Computed values

Formula, Space group, System, Functional, Result, experiment
Hf₅ZrN₅, "C2/m, no. 12", dilute Ga solute, r2SCAN, heat of solution of Ga 2.73 eV; heat of solution of Ga at saturation 3.80 eV; change of volume by one atom of Ga 0.7 Å³, -
CoMn₂O₃, "P3̄m1, no. 164", -, r2SCAN+U, net magnetic moment 0.00 μB per atom, -
Tl2CN2, P-1, -, DD-RSH-CAM with spin-orbit coupling, calculated band gap 2.20 eV, -
Hg₃Cd₈ZnS₁₂, "P1, no. 1", -, HSEsol, formation energy -0.65 eV per atom, -
MgZnSn₂As₄(001) surface, "I4̄, no. 82", -, r2SCAN, surface energy 0.75 J/m², -
ZrPtGe₂(001) surface, "P4/nmm, no. 129", -, r2SCAN, surface energy 1.35 J/m², -
HgBiAs, "P3m1, no. 156", -, r2SCAN, bulk modulus 19 GPa, -
AgHg₂GaTe₄, "I4̄2m, no. 121", "gap: HSE06, wavelength: 589, thickness: 500", "an independent-particle absorption spectrum (r2SCAN+rVV10, shifted to HSE06's gap)", calculated height of the onset of absorption above the band gap 0.06 eV; refractive index at 589 nm 3.96; birefringence at 589 nm 0.033, -
spinel Co3Se4, Fd-3m, -, r2SCAN, formation energy -0.34 eV per atom, "Co0.75Se (alloy, γ): formation enthalpy = -71.4 kJ/mol (873 K result recalculated to 298 K with estimated heat capacity, isopiestic vapour pressure)"
Mg₈CoAl₁₅O₃₂, "R3̄m, no. 166", -, r2SCAN, density 3.68 g/cm³; energy above competing phases 0 meV/atom; cohesive energy 6.08 eV/atom, -
CsPrCdTe3, Cmcm, -, HSE06+D3, volume 36.5 Å³ per atom, "volume = 38.59 Å³/atom (293 K, diffraction)"
Cs₂LiRuI₆, "P3̄m1, no. 164", -, r2SCAN+rVV10, volume 37.7 Å³ per atom, -